Simulation summary

Task: estimate the DFT-PBE result for a sheet of MnTiCl6 (-1.2% biaxial strain in its plane).
Answer: VBM depth below vacuum 6.21 eV

Q: What does DFT-PBE give for cubic strontium stannate?
A: The volume per atom is 13.9 A^3/atom.
As measured, SrSnO3 (Pnma) has a volume of 13.13 Å³/atom (diffraction).

Task: estimate the DFT-PBEsol result for In2GaBSb4 [Pm, #6].
Answer: D(E) averaged from about 0.2 eV below to about 0.2 eV above EF 0.062 states/eV per atom

Task: estimate the GFN1-xTB (tight binding) result for In3Al2P2As3 [R3m, #160].
Answer: bulk modulus 62 GPa

Q: What does optB86b-vdW give for nickel selenide (NiSe) [R3m, #160]?
A: The volume per atom is 15.8 A^3/atom.
Measurements on NiSe (P63/mmc) find a volume of 15.55 Å³/atom (diffraction).

Q: What does DFT-PBEsol give for potassium hexabromoselenate (K2SeBr6) [Fm-3m, #225] ((001) biaxial strain, ε = +0.75%)?
A: The density ρ is 3.788 g/cc, the mean nearest-neighbor separation is 2.809 Å, the shortest center-to-vertex distance in the K coordination polyhedron is 3.659 Å, the longest K–X distance (X = first-shell neighbor) is 3.687 Å and the (001) out-of-plane strain is -0.812 %.

Task: estimate the PET-OMAD-S (machine-learned potential) result for In3GaP4 [P3m1, #156].
Answer: formation energy -0.22 eV atom⁻¹

Task: estimate the MACE-MPA-0 (machine-learned potential) result for Sc4AlN5 [Immm, #71] ((001) biaxial strain, ε = +3%).
Answer: volume per atom 11.5 A^3/atom

Q: What does DFT-PBEsol give for Zn2STe [P3m1, #156] ((11-20) biaxial strain, ε = -0.75%)?
A: The (11-20) out-of-plane strain is 0.636 %.

Q: What does DFT-PBEsol give for MgAg2SiTe4 [I-4, #82]?
A: The volume per atom is 30.4 A^3/atom.

Q: What does PBE+U give for AgCrGe2O6 [C2/c]?
A: The formation energy is -1.87 eV atom⁻¹.

Task: estimate the PET-MAD-S 1.6 (machine-learned potential) result for Sn4Ge4SeTe7 [Cm, #8] ((100) biaxial strain, ε = -2.25%).
Answer: volume per atom 30.3 A^3/atom